Simulation summary

Within SevenNet-0 (machine-learned potential), GaAl2P2As (Cm, no. 8) (ε_biax = +2% in the (001) plane) is found to have an energy relative to the unstrained structure of 7.574 meV/atom and a half-trace of the in-plane stress tensor (compression negative) of 2.760 GPa. Within PBEsol0, sulvanite-type copper tantalum sulfide is found to have a calculated bandgap energy of 3.73 eV. In experiments on it, the optical gap is 2.7 eV (at an unstated temperature, by optical absorption). CdAs (P63/mmc) was studied in PET-MAD-S 1.6 (machine-learned potential) (remark: doubtful: it relaxed to a cell whose proportions differ from the given one's by over 8%), where its E_f equals 0.11 eV per atom. Within GFN1-xTB (tight binding), Ti (P6/mmm) is found to have a lowest optical phonon frequency at Γ (imaginary shown as negative) of -44.81 cm⁻¹. Within DFT (PBEsol), ZnBi2SnO6 (R3, no. 146) is found to have a directional harmonic mean hole mass ⟨1/mh*⟩⁻¹ of 2.056 m₀, a GH of 31.47 GPa, a VRH-averaged elastic modulus E of 85.69 GPa, a c11 of 195.1 GPa and a c12 of 126.1 GPa. Within CHGNet 0.3.0+D3(BJ) (machine-learned potential), MgSn5O6 (P4mm, no. 99) is found to have an atomic volume of 16.7 Å^3/atom. Within DFT (PBEsol), VSiO4 (I41md, no. 109) is found to have a CBM effective mass of 1.74 m₀. Within HSE06@PBE, β-silicon nitride (ε_biax = -0.8% in the (10-10) plane) is found to have a calculated bandgap energy of 5.95 eV. Experiment gives unstrained Si3N4 (amorphous) a band gap of 5.0 eV (298 K). YScGaN3 (P3m1, no. 156) was studied in r2SCAN meta-GGA, where its E_f equals -1.35 eV per atom. Within PBE0, LaScAl2O6 (P4/mmm, no. 123) is found to have a calculated smallest valence-to-conduction band gap at the same k-point of 4.762 eV. Within DFT (PBE), MgAg3 (P63/mmc) (on the lattice of MgCd3) is found to have a lowest optical phonon frequency at Γ (imaginary shown as negative) of 43.48 cm⁻¹. Ni2Pd (P-3m1, no. 164) was studied in SCAN (remark: doubtful), where its E_f equals 0.06 eV per atom. Within rev-vdW-DF2, 4H-PbI2 (P63mc) is found to have a calculated bandgap energy of 2.14 eV. When PbI2 (P63mc) is measured, the band gap is 2.39 eV (film, differential reflectance). Within PBEsol+D3(BJ), Bi4AsO4I (C2/m, no. 12) (+2.25% axial strain in the [100] direction) is found to have an energy relative to the unstrained structure of 2.870 meV/atom and an applied uniaxial stress (σ > 0 for tension) of 2.104 GPa. PbZrO2Se (P4/mmm, no. 123) (P = 20 GPa) was studied in DFT-LDA, where its directional harmonic mean hole mass ⟨1/mh*⟩⁻¹ equals 0.095 m₀. hexagonal La2O3 (P-3m1) (-1.5% biaxial strain in the (0001) plane) was studied in DFT (PBEsol), where its unit-cell edge length a equals 3.846 Å, its length of lattice vector c equals 6.152 Å, its theoretical density equals 6.864 g/cc, its average nearest-neighbor distance equals 2.396 Å, its shortest La nearest-neighbour distance equals 2.323 Å and its maximum distance from La to its first-shell neighbors equals 2.687 Å. As measured, La2O3 (P-3m1 lanthanum oxide) has a = 3.937, c = 6.132 Å (powder XRD). As measured, unstrained La2O3 (P-3m1) has a density of 6.51 g/cm³ (theoretical full density). Within DFT (PBE), ordered CGe0.5Si0.5 (R3m, no. 160) is found to have a calculated smallest valence-to-conduction band gap at the same k-point of 2.777 eV. HfSSe (P3m1, no. 156) (-0.75% axial strain in the [1-100] direction) was studied in GW (G₀W₀@PBE), where its calculated bandgap energy equals 1.18 eV. Within DFT (PBEsol), Hg2ZnTe3 (I-4m2, no. 119) is found to have a theoretical density of 7.288 g/cc, an average nearest-neighbor distance of 2.732 Å, a unit-cell edge length a of 4.491 Å, a length of lattice vector c of 19.19 Å and an average nearest-neighbor distance at the 4-coordinate Hg site of 2.809 Å. Within DFT (PBEsol), In3PAs2 (Imm2, no. 44) is found to have an atomic volume of 27.3 Å^3/atom. ZrCo6Ge3Si3 (P-6m2, no. 187) (P = 6 GPa) was studied in WC, where its DOS near EF (about ±0.4 eV) equals 0.655 states/eV per atom. Within LAK, CsRbW4S12 (F-43m, no. 216) is found to have a calculated bandgap energy of 0.00 eV. In2GaAlP4 (R3m, no. 160) was studied in SCAN (remark: doubtful: it includes the strain energy of another functional's geometry), where its E_f equals -0.43 eV per atom. Within PET-OMat-S (machine-learned potential), ordered CuS0.5Se0.5 (P3m1, no. 156) (ε_biax = +0.75% in the (0001) plane) is found to have an energy relative to the unstrained structure of 1.167 meV/atom and a half-trace of the in-plane stress tensor (compression negative) of 1.326 GPa. Within PET-OMAD-S (machine-learned potential), GaInAsBi (R3m, no. 160) (keeping the GaInAsSb lattice) (remark: without LO-TO splitting) is found to have a top zone-centre optical mode of 245 cm⁻¹. Within PBE+D3(BJ), WS2 (tungsten disulfide) (P63/mmc, no. 194) (-1% axial strain in the [11-20] direction) is found to have an atomic volume of 17.3 Å^3/atom. Measurements on unstrained WS2 (P63/mmc) find a volume of 17.68 Å³/atom (diffraction). Within DFT (PBEsol), W3MoTe8 (Pm) is found to have a DOS near EF (about ±0.4 eV) of 0.315 states/eV per atom. Within r2SCAN meta-GGA, Tl6SiGeF14 (Cmmm, no. 65) (P = 3 GPa) is found to have an atomic volume of 15.7 Å^3/atom. La2Ti2O5Te (P4/mmm, no. 123) was studied in MACE-MPA-0 (machine-learned potential), where its c11 equals 213.8 GPa, its c12 equals 136.9 GPa, its c13 equals 29.66 GPa, its c33 equals 144.8 GPa and its c44 equals -25.00 GPa. Within optB88-vdW, ordered GeS0.25Te0.75 (Pm, no. 6) (remark: doubtful: the k-points may have missed a band edge, or a crossing of bands) is found to have a calculated bandgap energy of 0.36 eV. Within DFT (PBEsol), Ti7V (P-6m2) is found to have a unit-cell edge length a of 2.874 Å, a length of lattice vector c of 18.20 Å, a theoretical density of 4.924 g/cc, an average nearest-neighbor distance of 2.795 Å, a shortest V nearest-neighbour distance of 2.714 Å and a maximum distance from V to its first-shell neighbors of 2.874 Å. anatase (titanium dioxide) (applied [100]–[001] shear of +3%) was studied in GFN1-xTB (tight binding), where its lowest optical phonon frequency at Γ (imaginary shown as negative) equals -105.7 cm⁻¹.